{"compound": "tetragonal ScPt2Sn", "space_group": "I4/mmm", "method": "rev-vdW-DF2", "remark": "without LO-TO splitting", "highest-frequency Γ mode without LO–TO splitting [1/cm]": 205}
{"compound": "2H-Si", "system": "-1.5% biaxial strain in the (0001) plane", "observed": "unstrained Si (4-layer polytype, P63/mmc): highest zone-centre phonon 516 cm⁻¹ (powder, Raman at room temperature)", "method": "PET-OMat-S (machine-learned potential)", "remark": "without LO-TO splitting", "highest-frequency Γ mode without LO–TO splitting [1/cm]": 517}
{"compound": "rhombohedral Li2TiCl6", "space_group": "R-3", "method": "r²SCAN+D3(BJ)", "calculated electronic band gap [eV]": 2.42}
{"compound": "tetragonal MoCr7", "space_group": "I4/mmm", "system": "+2% biaxial strain in the (001) plane, other dimensions held", "method": "DFT-PBEsol", "lowest zone-center optical phonon frequency (negative if imaginary) [1/cm]": 159.8}
{"compound": "hexagonal Na2AgCuSe2", "space_group": "P-6m2", "method": "hybrid DFT (HSE06)", "Debye temperature from elastic wave velocities [K]": 215.6}
{"compound": "tetragonal RuPdZn2", "space_group": "P4/mmm", "method": "WC", "remark": "doubtful: it includes the strain energy of another functional's geometry", "heat of formation [eV atom⁻¹]": -0.20}
{"compound": "LiAg2La3O6", "space_group": "C2/m", "method": "DFT-PBEsol", "Debye temperature from elastic wave velocities [K]": 264.5}
{"compound": "tetragonal Mg3Co2Ga", "space_group": "P4/mmm", "method": "hybrid DFT (HSE06)", "remark": "doubtful: it relaxed to a cell whose proportions differ from the given one's by over 8%", "magnetic moment [μB/atom]": 0.60}
{"compound": "triclinic CuHSe", "space_group": "P-1", "method": "SCAN+rVV10", "remark": "doubtful: it includes the strain energy of another functional's geometry", "heat of formation [eV atom⁻¹]": -0.04}
{"compound": "Sn2ZrS3Te3", "space_group": "P3m1", "method": "HSE12s", "near-Fermi-level density of states (DOS, window half-width ≈ 0.2 eV) [states/eV per atom]": 0.152}
{"compound": "rhombohedral YInSTe", "space_group": "R3m", "method": "DFT (r2SCAN)", "lattice parameter a [angstrom]": 4.216, "c [angstrom]": 23.94, "mass density [g/cm3]": 4.913, "mean nearest-neighbor separation [angstrom]": 2.938}
{"compound": "monoclinic FePtNi10", "space_group": "C2/m", "system": "-2.4% uniaxial strain along [010], other dimensions held", "method": "DFT (r2SCAN)", "lowest zone-center optical phonon frequency (negative if imaginary) [1/cm]": 111.1}
{"compound": "tetragonal NbRe4", "space_group": "I4/mmm", "method": "DFT-PBEsol", "remark": "without LO-TO splitting", "highest-frequency Γ mode without LO–TO splitting [1/cm]": 220}
{"compound": "rhombohedral Ti2CS", "space_group": "R3m", "system": "on the lattice of Hf2CS", "method": "hybrid DFT (HSE06)", "remark": "doubtful: the average over energy may be far from the value at the Fermi level itself, and can even change the other way", "near-Fermi-level density of states (DOS, window half-width ≈ 0.2 eV) [states/eV per atom]": 0.200}
{"compound": "tetragonal Na2Ca2AsP", "space_group": "P-4m2", "method": "optB86b-vdW", "calculated electronic band gap [eV]": 1.67}
{"compound": "rhombohedral ScAsO3", "space_group": "R3m", "method": "SCAN", "hole effective mass m_h* harmonically averaged over directions [mₑ]": 1.844}